DFT results

rVV10 predicts that PtSnNb2S8 in Pm has an average volume per atom of 20.9 Å³/atom. r2SCAN meta-GGA predicts that AgZnVO₄ in I-4 has an average volume per atom of 15.2 Å³/atom. SevenNet-l3i5 (machine-learned potential) gives PdNiAu₆ in I4/mmm an average volume per atom of 16.8 Å³/atom. PET-OMAD-S (machine-learned potential) predicts that aluminum (Al) in I4/mmm has an average volume per atom of 16.2 Å³/atom. In experiments on Al (Fm-3m), the volume is 16.60 Å³/atom (diffraction). DFT (PBEsol) gives In₄GaTe₅ in Immm an average volume per atom of 28.3 Å³/atom. r2SCAN meta-GGA gives MgYAl₄ in P-3m1 an average volume per atom of 19.2 Å³/atom. DFT (PBEsol) gives CaMg5Cu2 in Immm an average volume per atom of 21.2 Å³/atom. r²SCAN+SOC gives Zr₂TaGe₂ in P4/mbm an average volume per atom of 18.4 Å³/atom. HSE06 hybrid DFT predicts that CdHgS₂ in Fdd2 has an average volume per atom of 25.8 Å³/atom. DFT (PBEsol) predicts that AgAuCu₂F₁₂ in C2 has an average volume per atom of 12.3 Å³/atom. r²SCAN+D3(BJ) gives hafnium oxide (HfO₂) in Pbcn an average volume per atom of 12.2 Å³/atom. As measured, HfO2 (P21/c) has a volume of 11.53 Å³/atom (diffraction). PET-OMat-S (machine-learned potential) predicts that Cd₄SeS₃ in P-43m has an average volume per atom of 27.1 Å³/atom. r2SCAN meta-GGA predicts that SrFe₂NAs in Cmcm has an average volume per atom of 14.1 Å³/atom. r²SCAN+D3(BJ) gives neodymium oxybromide (NdOBr) in P4/nmm (remark: doubtful: the cells may be in different spin or electronic states, so their differences needn't come from the stated change) an average volume per atom of 20.2 Å³/atom. In the lab, it shows a volume of 20.49 Å³/atom (diffraction). r²SCAN+D3(BJ)-ATM predicts that Y4Ag2InGa in R-3m has an average volume per atom of 24.1 Å³/atom. PET-OMAD-S (machine-learned potential) predicts that BaSrAg₄Sn₂S₄Se₄ in P2 has an average volume per atom of 25.0 Å³/atom.